DFT results

half-Heusler TiCoSb in F-43m | AM05 | longitudinal acoustic velocity (vL) 5.88 km/s | transverse sound velocity vt 3.27 km/s | θ_Debye 427 K [experiment: longitudinal speed of sound = 5.691 km/s (half-Heusler, ceramic), transverse speed of sound = 3.23 km/s (half-Heusler, ceramic), Debye temperature = 417 K (half-Heusler, from elastic constants, sound velocity measurement)]
CHf2In MAX phase in No. 194 | SCAN | longitudinal acoustic velocity (vL) 4.88 km/s | transverse sound velocity vt 2.94 km/s | θ_Debye 374 K [experiment: Debye temperature = 330 K (211 MAX phase, calorimetric)]
face-centered cubic Pd | rVV10 | longitudinal acoustic velocity (vL) 4.40 km/s | transverse sound velocity vt 1.98 km/s | θ_Debye 260 K [experiment: longitudinal speed of sound = 4540 m/s, or 4.54 km/s (fcc, 293 K), transverse speed of sound = 1900 m/s (fcc), Debye temperature = 274 K (fcc)]
hcp Re in P63/mmc | vdW-DF3-opt2 | longitudinal acoustic velocity (vL) 5.44 km/s | transverse sound velocity vt 2.93 km/s | θ_Debye 397 K [experiment: longitudinal speed of sound = 5.36 km/s (298 K), transverse speed of sound = 2930 m/s (hcp), Debye temperature = 430 K (low-temperature value)]
Al3Pd2Sm in No. 191 | optB86b-vdW | longitudinal acoustic velocity (vL) 5.39 km/s | transverse sound velocity vt 3.01 km/s | θ_Debye 381 K
A15 IrV3 | vdW-DF2 | longitudinal acoustic velocity (vL) 5.88 km/s | transverse sound velocity vt 3.21 km/s | θ_Debye 435 K [experiment: Debye temperature = 445 K (calorimetric, specific heat)]
hcp Ru | OFR2 | longitudinal acoustic velocity (vL) 7.05 km/s | transverse sound velocity vt 4.09 km/s | θ_Debye 569 K [experiment: longitudinal speed of sound = 6728 m/s (polycrystal, 293 K), transverse speed of sound = 3740 m/s (hcp), Debye temperature = 600 K (hexagonal)]
AlGeNa in No. 129 | MS2 | longitudinal acoustic velocity (vL) 4.67 km/s | transverse sound velocity vt 2.61 km/s | θ_Debye 309 K
rocksalt FNa in No. 225 | vdW-DF2 | longitudinal acoustic velocity (vL) 5.87 km/s | transverse sound velocity vt 3.47 km/s | θ_Debye 488 K [experiment: longitudinal speed of sound = 5.67 km/s (298 K), transverse speed of sound = 3.33 km/s (isotropic speed), Debye temperature = 492 K (from elastic constants at 4.2 K)]
Ba in No. 229 | DFT-r2SCAN | longitudinal acoustic velocity (vL) 2.16 km/s | transverse sound velocity vt 1.30 km/s | θ_Debye 104 K [experiment: longitudinal speed of sound = 2080 m/s, or 2.08 km/s (bcc, 293 K), transverse speed of sound = 1160 m/s (295 K), Debye temperature = 110 K (low temperature)]
α-AlC2Ti3 | DFT-PBEsol | longitudinal acoustic velocity (vL) 8.96 km/s | transverse sound velocity vt 5.57 km/s | θ_Debye 789 K [experiment: longitudinal speed of sound = 8880 m/s (312 MAX phase), transverse speed of sound = 5.44 km/s (polycrystal, ultrasonic pulse-echo), Debye temperature = 760 K (from elastic constants, elastic measurements)]
monteponite (CdO) | r²SCAN+D4 | longitudinal acoustic velocity (vL) 5.22 km/s | transverse sound velocity vt 2.57 km/s | θ_Debye 366 K [experiment: Debye temperature = 415 K (cubic)]